DFT results

Calculations on TeMoO6 (#127) (pressurized to 15 GPa) with GLLB-SC (remark: doubtful) yield a hole eff. mass (directional harmonic avg.) of 2.167 m_0.
Calculations on VWO5 (I4mm) (at 6 GPa) with PBE yield a volumetric change of -4.376 %.
Calculations on NbTiO4 (#115) (pressurized to 3 GPa) with PBEsol yield a unit-cell edge length a of 3.437 Å, a c-axis length of 5.023 Å, a crystal density of 5.731 g/cm^3, an average nearest-neighbor distance ⟨d_NN⟩ of 1.960 Å, a shortest O–X distance (X in the first shell) of 1.960 Å and a longest center-to-vertex distance in the O coordination polyhedron of 1.960 Å.
With LDA, we obtain for Y3C2Br (#164) (+1.5% (0001) biaxial strain, out-of-plane dimension fixed) an average nearest-neighbor distance ⟨d_NN⟩ of 2.543 Å, a shortest Br–X distance (X in the first shell) of 3.080 Å and a longest center-to-vertex distance in the Br coordination polyhedron of 3.080 Å.
With r2SCAN, we obtain for B2 TaRu (Pm-3m) (remark: without LO-TO splitting) an ω_max(Γ) of 141 cm⁻¹.
With MACE-MPA-0 (machine-learned potential), we obtain for MnP-type platinum monogermanide (#62) an atomic volume of 16.8 Å^3/atom. In the lab, it shows a volume of 16.14 Å³/atom (diffraction).
With SevenNet-0 (machine-learned potential), we obtain for BiLa4Sb3 (#221) (under uniaxial strain of -0.75% in the [001] direction) an energy relative to the unstrained structure of 0.651 meV atom⁻¹ and a uniaxial stress (tension positive) of -0.790 GPa.
Calculations on trinickel aluminide (#225) (pressurized to 3 GPa) with PBEsol yield a lowest zone-center optical phonon frequency (negative if imaginary) of 198.5 cm⁻¹.
Calculations on VIrSi2 (Pmc21) (-1% biaxial strain in the (001) plane) with rev-vdW-DF2 yield a calculated VBM–CBM gap of 0.00 eV.
With MACE-MPA-0 (machine-learned potential), we obtain for Pt7Ga (#225) a bulk elastic modulus of 237 GPa.
With PBE, we obtain for ordered Sr0.5Ba0.5F2 (#123) an elastic modulus C33 of 103.0 GPa, an elastic modulus C44 of 24.57 GPa, a ν (Hill average) of 0.301, a v_L (polycrystal) of 4.613 km s⁻¹, a speed of sound (shear waves, polycrystal) of 2.462 km s⁻¹ and a θ_D from the mean sound velocity of 308.4 K.
Calculations on In3PAs2 (#36) with PET-MAD-S 1.6 (machine-learned potential) (remark: without LO-TO splitting) yield an ω_max(Γ) of 311 cm⁻¹.
Calculations on ordered Sn0.25Ge0.75O2 (#47) with PBE yield a hole eff. mass (directional harmonic avg.) of 1.460 m_0.
With r2SCAN, we obtain for GeSi5 (#44) (+3.6% [100]/[001] shear strain) a calculated VBM–CBM gap of 0.54 eV.
With PBEsol, we obtain for cubic strontium titanium trioxide (#221) an average electron effective mass of 0.54 m_0. When SrTiO3 (Pm-3m) is measured, the electron mass is 1.5 mₑ (a cyclotron mass, at a low temperature, by quantum oscillations, on electron-doped single crystals).
With PET-MAD-S 1.6 (machine-learned potential), we obtain for AlCu2Ag (#156) a Hill shear modulus of 28.16 GPa, a Young's modulus (Voigt–Reuss–Hill average) of 78.36 GPa, an elastic modulus C11 of 212.1 GPa, an elastic modulus C12 of 84.72 GPa, an elastic modulus C13 of 73.47 GPa and an elastic modulus C33 of 195.8 GPa.
With EAM (force field), we obtain for hcp nickel (remark: without LO-TO splitting) an ω_max(Γ) of 331 cm⁻¹.
Calculations on Zn2HgBeTe4 (#6) with PBEsol yield a formation energy of -0.28 eV per atom.
With revPBE+D3(BJ), we obtain for cubic lanthanum aluminium oxide (#221) (-1% equibiaxial strain in (001)) a lowest zone-center optical phonon frequency (negative if imaginary) of 177.2 cm⁻¹.
With SevenNet-l3i5 (machine-learned potential), we obtain for Al3VN (#221) a formation energy of 0.13 eV per atom.
With mBJ, we obtain for cubic perovskite caesium tin iodide a calculated VBM–CBM gap of 0.72 eV.
With revPBE, we obtain for Ir2GeSi2 (#139) (+2.25% equibiaxial strain in (001)) an electronic density of states near the Fermi level (within about 0.2 eV) of 0.468 states/eV per atom.
With PBEsol, we obtain for Ni6CoMn (#123) an electronic density of states near the Fermi level (within about 0.2 eV) of 1.192 states/eV per atom, a spin polarization near the Fermi level of -58.99 % and a highest spin moment of any atom of 3.248 μ_B.
With HSE06@PBE, we obtain for a two-dimensional crystal of indium(II) selenide a conduction band minimum below the vacuum level of 4.01 eV.